{"formula": "BeCd₂Zn₅S₈", "sg": "R3m", "xc": "DFT-PBEsol", "average volume per atom [Å³ per atom]": 20}
{"formula": "Pb₂SeTe", "sg": "R3̄m", "case": "under biaxial strain of -3% in the (0001) plane", "xc": "hybrid DFT (HSE06)", "calculated energy band gap [eV]": 0.4, "observed": "unstrained PbSe0.5Te0.5 (alloy, Fm-3m): band gap = 0.3 eV (300 K, optical gap)"}
{"formula": "BiF₃", "sg": "Cmcm", "xc": "PET-MAD-S 1.6 (machine-learned potential)", "average volume per atom [Å³ per atom]": 14, "observed": "BiF3 (Fm-3m): volume = 12.10 Å³/atom (295 K, diffraction)"}
{"formula": "Ca₃Zn₃BiSb₂H₃", "sg": "R3", "xc": "DFT (r2SCAN)", "remark": "without LO-TO splitting", "highest-frequency Γ mode without LO–TO splitting [cm⁻¹]": 1381}
{"formula": "Zr₂NbVW₂", "sg": "C2/m", "xc": "PET-OMAD-S (machine-learned potential)", "maximum zone-centre vibrational frequency of the computational cell [cm⁻¹]": 304.9, "mixing energy relative to ZrNbW and ZrVW in the Imma structure [meV/atom]": 8.586}
{"formula": "In3P2", "sg": "R-3m", "case": "on the lattice of In3As2", "xc": "DFT-PBEsol", "DOS within ~0.2 eV of E_F [states/eV per atom]": 0.318}
{"formula": "CaCd₃", "sg": "Pm3̄m", "xc": "PET-OMat-S (machine-learned potential)", "average volume per atom [Å³ per atom]": 26}
{"formula": "SrNbNiAs₂", "sg": "I4̄m2", "xc": "PET-OMat-S (machine-learned potential)", "remark": "without LO-TO splitting", "highest-frequency Γ mode without LO–TO splitting [cm⁻¹]": 269}
{"formula": "Sc₃AlN₄", "sg": "Pm3̄m", "case": "-1.5% axial strain in the [001] direction", "xc": "PET-OMAD-S (machine-learned potential)", "energy relative to the unstrained structure [meV/atom]": 2.949, "applied uniaxial stress (σ > 0 for tension) [GPa]": -6.099}
{"formula": "Cs₂PbBr₂At₂", "sg": "I4/mmm", "case": "under an applied pressure of 1.5 GPa", "xc": "DFT (r2SCAN)", "remark": "doubtful: two programs disagree under PBEsol", "mean long-wavelength refractive index": 2.035}
{"formula": "RbScTe₂", "sg": "P6₃/mmc", "xc": "DFT-PBEsol", "remark": "without LO-TO splitting", "highest-frequency Γ mode without LO–TO splitting [cm⁻¹]": 243}
{"formula": "La6Al3GaGe2", "sg": "C2", "xc": "HSE03", "average volume per atom [Å³ per atom]": 28}
{"formula": "Ag₂PbO₂", "sg": "C2/c", "case": "under biaxial strain of +1.2% in the (010) plane", "xc": "DFT-PBEsol", "average volume per atom [Å³ per atom]": 17, "observed": "unstrained Ag2PbO2 (C2/c): volume = 17.30 Å³/atom (diffraction)"}
{"formula": "PtCu₃", "sg": "R3̄m", "xc": "DFT (r2SCAN)", "density [g/cc]": 12.61, "avg. NN distance r_NN [Å]": 2.541, "a-axis lattice constant [Å]": 2.657, "cell length c [Å]": 24.93, "mean bond length between the Cu site and its 12 nearest neighbours [Å]": 2.607}
{"formula": "TaWPd₆", "sg": "Cmmm", "xc": "DFT (LDA)", "DOS within ~0.4 eV of E_F [states/eV per atom]": 0.516}
{"formula": "ZrTaIr₆", "sg": "P4/mmm", "xc": "DFT (r2SCAN)", "average volume per atom [Å³ per atom]": 15}
{"formula": "TiWN", "sg": "Imma", "xc": "PET-MAD-S 1.6 (machine-learned potential)", "polycrystalline shear modulus in the Voigt-Reuss-Hill approximation [GPa]": 96.77, "aggregate Young's modulus Y (VRH) [GPa]": 257.7, "Hill-averaged Poisson ratio": 0.332, "polycrystalline P-wave velocity [km/s]": 5.829, "transverse elastic wave velocity in the polycrystal [km/s]": 2.926, "Debye temperature from elastic constants [K]": 426.4}
{"formula": "CaSc2Ir3", "sg": "P4/mmm", "xc": "DFT-PBEsol", "DOS within ~0.2 eV of E_F [states/eV per atom]": 0.393}
{"formula": "MgZrNi2", "sg": "Fm-3m", "case": "+2.25% shear strain between [001] and [110]", "xc": "hybrid DFT (HSE06)", "lowest zone-center optical phonon frequency (negative if imaginary) [cm⁻¹]": 96.32}
{"formula": "cubic WO₃", "case": "+6.75% [001]/[110] shear strain", "xc": "DFT (r2SCAN)", "energy relative to the unstrained structure [meV/atom]": 14.59, "shear stress [GPa]": 5.079}
{"formula": "Mg₂Hf₂Zr", "sg": "I4/mmm", "xc": "DFT (r2SCAN)", "lowest zone-center optical phonon frequency (negative if imaginary) [cm⁻¹]": 74.79}
{"formula": "RbCa2Cl5", "sg": "Immm", "xc": "LAK", "calculated minimum direct band gap [eV]": 5.429}
{"formula": "YAu", "sg": "Cmcm", "xc": "hybrid DFT (HSE06)", "calculated energy band gap [eV]": 0.0}
{"formula": "HfZr₂B₆", "sg": "P6/mmm", "xc": "MACE-MPA-0 (machine-learned potential)", "average volume per atom [Å³ per atom]": 10}